Compound & Space group & System & measured & Theory & Remark & Result \\
\hline
tetragonal Ti$_2$BiKO$_6$ & P4/mmm & on the lattice of KBiZr2O6 & - & DFT (PBEsol) & doubtful & mean electron effective mass 0.80 electron masses \\
trigonal CoRu$_2$ & P$\bar{3}$m1 & - & - & RPBE & - & net magnetic moment 0.4 μB per atom \\
monoclinic manganese phosphorus trisulfide & C2/m & +1.5% biaxial strain in the (001) plane & unstrained MnPS3 (C2/m): ordered moment 4.43 μB (for Mn, by neutron diffraction) & rev-vdW-DF2 & - & largest spin moment on one atom 4.182 μB; energy relative to the unstrained cell 3.350 meV/atom; mean in-plane stress, positive in tension 1.877 GPa \\
monoclinic Al$_4$Ga$_2$As$_3$Sb$_3$ & Cm & +0.75% biaxial strain in the (100) plane & - & DFT (PBEsol) & - & volume 26 Å³ per atom \\